MnSe (space group P63/mmc), +1% uniaxial strain along [0001] by DFT (PBE) -> average volume per atom 19 Å^3/atom [measured: unstrained MnSe (P63mc): volume 24.70 Å³/atom (diffraction)]
Hf2ZrSiSe8 (space group Amm2), at 1.5 GPa by PBE+D3(BJ) -> average volume per atom 24 Å^3/atom
Mn4Al13P4 (space group #216) by DFT (PBE) -> average volume per atom 15 Å^3/atom
LiCa3MgB3N6 (space group #166), under biaxial strain of +3.6% in the (0001) plane by BLYP -> average volume per atom 13 Å^3/atom
CuPd2AuSn2 (space group #164), at 2.5 gigapascals by PET-OMat-S (machine-learned potential) -> average volume per atom 17 Å^3/atom
Sn2Pb3Ge5 (space group I-4m2) by DFT (PBEsol) -> average volume per atom 30 Å^3/atom
ordered W0.5Mo0.5O3 (space group #11), +3% [001] uniaxial strain by DFT (PBE) -> average volume per atom 15 Å^3/atom
TiPtNi2Si4 (space group #6) by DFT (PBEsol) -> average volume per atom 13 Å^3/atom
HfN (space group P63/mmc), +1.6% uniaxial strain along [0001] by DFT (PBE) -> average volume per atom 12 Å^3/atom [measured: unstrained HfN (Fm-3m): volume 11.53 Å³/atom (diffraction)]
Si11GeN16 (space group P1) by SevenNet-l3i5+D3(BJ) (machine-learned potential) -> average volume per atom 11 Å^3/atom
ScIn2N3 (space group Cmc21), +0.5% uniaxial strain along [001] by MACE-MPA-0 (machine-learned potential) -> average volume per atom 16 Å^3/atom
ordered Zr0.5Ti0.5O2 (space group #65), under biaxial strain of +2.4% in the (001) plane by PET-MAD-S 1.6 (machine-learned potential) -> average volume per atom 12 Å^3/atom
ZrTiSe4 (space group P2/m), -0.5% biaxial strain in the (100) plane by DFT-LDA -> average volume per atom 22 Å^3/atom [measured: unstrained ZrTiSe4 (P2/m): volume 23.13 Å³/atom (diffraction)]
ordered GaP0.4As0.6 (space group #119), under biaxial strain of -1.6% in the (001) plane by DFT (PBE) -> average volume per atom 22 Å^3/atom
Nb2CN (space group #166), under biaxial strain of -0.75% in the (10-10) plane by PET-OMat-S (machine-learned potential) -> average volume per atom 11 Å^3/atom
Ba2Sb2O5 (space group #14) by DFT (PBE) -> average volume per atom 18 Å^3/atom
γ-Fe2SiO4 by DFT (PBEsol) -> average volume per atom 10 Å^3/atom [measured: volume 9.98 Å³/atom (296 K, diffraction)]
Hg3ZnSe2TeS (space group #6), under biaxial strain of +2% in the (001) plane by Stillinger-Weber (force field) -> average volume per atom 28 Å^3/atom
ordered Sc0.8In0.2N (space group #71) by DFT (PBEsol) -> average volume per atom 11 Å^3/atom
L11 PtCu (space group #166) by DFT (PBEsol) -> average volume per atom 13 Å^3/atom
Ti2MoN3 (space group #71), at 12 gigapascals by MACE-MPA-0 (machine-learned potential) -> average volume per atom 9 Å^3/atom
ordered WSe1.75Te0.25 (space group #6) by PET-OMat-S+D3(BJ) (machine-learned potential) -> average volume per atom 21 Å^3/atom
CrN (space group #139), under biaxial strain of -0.5% in the (001) plane by SevenNet-l3i5 (machine-learned potential) -> average volume per atom 9 Å^3/atom [measured: unstrained CrN (Fm-3m): volume 8.92 Å³/atom (diffraction)]
ordered In0.5Ga0.5S (space group #160) by PET-OMat-S+D3(BJ) (machine-learned potential) -> average volume per atom 24 Å^3/atom